First-principles data

InP, external pressure of 3 GPa
functional: DFT-PBEsol
Hill-averaged Poisson ratio: 0.325
longitudinal sound speed in the polycrystalline material: 4.974 km s⁻¹
isotropic aggregate V$_S$: 2.534 km s⁻¹
Θ$_D$ (elastic): 291.7 K
experiment: InP (F-43m) at ambient pressure: Poisson's ratio = 0.36, longitudinal speed of sound = 5.13 km/s, transverse speed of sound = 3.08 km/s; InP (zincblende, F-43m) at ambient pressure: Debye temperature = 321 K (0 K)

SiGe (space group No. 187), +3.6% (0001) biaxial strain
functional: DFT-r2SCAN
strain perpendicular to the (0001) plane: -0.787 %

hexagonal LiO, external pressure of 4.5 GPa
functional: r2SCAN+rVV10
calculated bandgap: 2.8 eV
experiment: LiO (P63/mmc) at ambient pressure: optical gap = 3.0 eV (powder, 295 K, UV/Vis diffuse reflectance)

ZnHg3Se4 (space group P-43m)
functional: PET-OMAD-S (machine-learned potential)
Hill shear modulus: 17.07 GPa
Hill Young's modulus E$_H$: 46.30 GPa
maximum phonon frequency at Γ (simulation cell): 193.1 cm-1
enthalpy of mixing ΔH$_{mix}$ from the F$\bar{4}$3m end members ZnSe and HgSe: 9.475 meV per atom
Hill-averaged Poisson ratio: 0.356
longitudinal sound speed in the polycrystalline material: 3.183 km s⁻¹